Task: estimate the r2SCAN result for potassium metatantalate (KTaO3) (No. 221) (started as P4mm).
Answer: volume 12.8 Å³ per atom
As measured, KTaO3 (Pm-3m) has a volume of 12.69 Å³/atom (298 K, diffraction).

Q: What does r2SCAN give for Sc3GeTe2 (P-3m1)?
A: The volume is 24.1 Å³ per atom.

Task: estimate the r2SCAN result for CuAgBaAs2 (No. 119).
Answer: density of states within about 0.2 eV of the Fermi level 0.330 states/eV per atom, Drude plasma energy (mean over directions) 2.545 eV, Drude plasma energy (in the basal plane) 2.486 eV, Drude plasma energy (along c) 2.657 eV, resistivity times mean free path, ρλ (mean over directions) 34.88 10⁻¹⁶ Ω m² and resistivity times mean free path, ρλ (in the basal plane) 38.77 10⁻¹⁶ Ω m²

Task: estimate the PBEsol result for Cu2AlSi (Fm-3m).
Answer: volume 13.0 Å³ per atom